DFT results

* Cs2Ni2PdSe4 (C2/m): PBE volume 29.4 Å³/atom
* orthorhombic TiNbGe4 (Amm2, orthorhombic): PBE volume 16.7 Å³/atom
* fcc technetium: r2SCAN volume 14.2 Å³/atom; vs experiment: Tc (P63/mmc): volume 14.30 Å³/atom (diffraction)
* PtHgPb4 (I422): PET-OMat-S (machine-learned potential) volume 27.3 Å³/atom
* tetragonal Mg2AgCuAs2 (P-4m2, tetragonal): PBE volume 18.2 Å³/atom
* triclinic In2ScGaAl4O12 (P1, triclinic): r2SCAN volume 11.0 Å³/atom
* SiGe (P3m1): PBE volume 22.1 Å³/atom
* Ag3O4 (P21/c): PBEsol volume 12.9 Å³/atom; vs experiment: volume 12.84 Å³/atom (diffraction)
* IrRu2Fe6Ni3 (Cmmm): PBEsol volume 11.6 Å³/atom
* monoclinic Sr2HfZrS4O2 (C2/m, monoclinic): MACE-MPA-0 (machine-learned potential) volume 20.3 Å³/atom
* GaInP2 (Pm): MACE-MPA-0 (machine-learned potential) volume 23.8 Å³/atom
* orthorhombic IGZO (InGaZnO4) (Imma, orthorhombic): MACE-MPA-0+D3(BJ) (machine-learned potential) volume 11.8 Å³/atom
* cubic MgCuF3 (Pm-3m, cubic): PET-MAD-S 1.6 (machine-learned potential) volume 11.3 Å³/atom
* tetragonal CoPdNi (I4mm, tetragonal): EAM (force field) volume 12.5 Å³/atom
* trigonal GeSSe (P3m1, trigonal): MACE-MPA-0+D3(BJ) (machine-learned potential) volume 21.0 Å³/atom
* InAl2As3 (P3m1): PBEsol volume 24.6 Å³/atom
* monoclinic LuTaS2Se2 (Pm, monoclinic): r2SCAN+rVV10 volume 23.7 Å³/atom
* L10 NiPt: PBE volume 13.4 Å³/atom
* Ba2TiSnO6 (P4/mmm): PBEsol volume 13.3 Å³/atom
* trigonal La2LuScO6 (P3m1, trigonal): PBE volume 14.5 Å³/atom
* CaTiO3 (R-3): PBEsol volume 12.0 Å³/atom; vs experiment: CaTiO3 (Pnma): volume 11.17 Å³/atom (298 K, diffraction)
* trigonal Sn8Ge4Pb3Si (P3m1, trigonal): PBEsol volume 31.6 Å³/atom
* cubic aluminum antimonide: PBE volume 30.2 Å³/atom; vs experiment: volume 28.86 Å³/atom (diffraction)
* hexagonal Hf3Rh3Si2Ge (P-6, hexagonal): PBE volume 16.1 Å³/atom